DFT results

C₄HClN₂S₂ [P2₁/c, monoclinic], under 1 GPa by PET-OMat-S+D3(BJ) (machine-learned potential) → volume 15 Å³/atom; vs experiment: C4HClN2S2 (P21/c) at ambient pressure: volume 16.40 Å³/atom (100 K, diffraction)
FeMoSe4 [P2/c] by HSE06 → volume 18 Å³/atom
Nb5Ta4Co [P4/mmm] by SevenNet-l3i5 (machine-learned potential) → lowest optical phonon at the zone centre (negative if imaginary) 20.62 cm⁻¹
FePdS₂ [P6̄m2, hexagonal], under uniaxial strain of -1% in the [0001] direction by r2SCAN (remark: doubtful) → orbital moment of the most magnetic element 0.033 μB, energy relative to the unstrained cell 1.734 meV/atom, uniaxial stress, positive in tension -3.744 GPa